DFT results

formula  symmetry  system  method  result  experiment
Fe7Ni intermetallic  Pmmm, no. 47  -  DFT (r2SCAN)  a-axis length 2.850 Å; unit-cell edge length b 4.047 Å; c lattice constant 8.070 Å; calculated density 8.021 g/cm^3; mean nearest-neighbour (NN) spacing 2.468 Å; min. Ni–1NN distance 2.471 Å  -
Hf2Si5C4Ge3  R3m  at 1 GPa  DFT (r2SCAN)  a-axis length 3.195 Å; c lattice constant 74.08 Å; calculated density 5.807 g/cm^3; mean nearest-neighbour (NN) spacing 2.083 Å; first-shell ⟨d⟩ at the Hf site 2.131 Å  -
Nb3Mo13 intermetallic  Amm2, no. 38  pressure: 5 GPa  DFT (r2SCAN)  a-axis length 8.912 Å; unit-cell edge length b 6.319 Å; c lattice constant 8.934 Å; calculated density 10.07 g/cm^3; mean nearest-neighbour (NN) spacing 2.718 Å; min. Mo–1NN distance 2.708 Å  -
fergusonite lutetium orthoniobate  C2/c, no. 15  biaxially strained by +3% in the (001) plane  DFT (PBEsol)  a-axis length 7.150 Å; unit-cell edge length b 11.10 Å; c lattice constant 5.061 Å; calculated density 7.675 g/cm^3; mean nearest-neighbour (NN) spacing 1.931 Å; min. Lu–1NN distance 2.270 Å  LuNbO4 (C2/c): a = 6.981, b = 10.827, c = 5.041 Å (single crystal, single-crystal X-ray diffraction, on the paper's own axes)
Ti3Rh6Fe2Co intermetallic  C2/m, no. 12  -  DFT (PBEsol)  a-axis length 8.991 Å; unit-cell edge length b 5.398 Å; c lattice constant 6.488 Å; calculated density 9.844 g/cm^3; mean nearest-neighbour (NN) spacing 2.595 Å; β (conventional cell) 93.45 degrees  -
vanadium germanide V5Ge  Cmmm, no. 65  biaxially strained by +1.5% in the (100) plane  DFT (r2SCAN)  a-axis length 4.061 Å; unit-cell edge length b 12.51 Å; c lattice constant 3.193 Å; calculated density 6.704 g/cm^3; mean nearest-neighbour (NN) spacing 2.574 Å; min. V–1NN distance 2.562 Å  -
Ta3Nb2VAs3P3  C2, no. 5  -  DFT (r2SCAN)  a-axis length 4.763 Å; unit-cell edge length b 11.50 Å; c lattice constant 7.521 Å; calculated density 9.319 g/cm^3; mean nearest-neighbour (NN) spacing 2.524 Å; β (conventional cell) 108.4 degrees  -
cadmium zinc oxide CdZnO2  P3m1, no. 156  under uniaxial strain of -1% in the [1-100] direction  DFT (r2SCAN)  a-axis length 3.373 Å; c lattice constant 16.95 Å; calculated density 6.210 g/cm^3; mean nearest-neighbour (NN) spacing 2.034 Å; min. Zn–1NN distance 1.942 Å; largest Zn–ligand distance in the first coordination shell 2.039 Å  -
Ba2PtO2F2  I4/mmm, no. 139  -  DFT (r2SCAN)  a-axis length 4.147 Å; c lattice constant 14.15 Å; calculated density 7.365 g/cm^3; mean nearest-neighbour (NN) spacing 2.390 Å  -
Sc3As2Se  P-3m1, no. 164  under uniaxial strain of +1.5% in the [11-20] direction  DFT (r2SCAN)  a-axis length 3.881 Å; c lattice constant 9.466 Å; calculated density 4.848 g/cm^3; mean nearest-neighbour (NN) spacing 2.706 Å; min. Sc–1NN distance 2.674 Å; largest Sc–ligand distance in the first coordination shell 2.827 Å  -
NiCu intermetallic  P3m1, no. 156  pressure: 8 GPa  DFT (PBEsol)  a-axis length 2.446 Å; c lattice constant 8.051 Å; calculated density 9.734 g/cm^3; mean nearest-neighbour (NN) spacing 2.431 Å; min. Ni–1NN distance 2.415 Å; largest Ni–ligand distance in the first coordination shell 2.463 Å  -
Hf2Se  P63/mmc  -  DFT (r2SCAN)  a-axis length 3.444 Å; c lattice constant 12.20 Å; calculated density 11.56 g/cm^3; mean nearest-neighbour (NN) spacing 2.752 Å  a = 3.44, c = 12.32 Å (anti-2Ha-NbS2 type)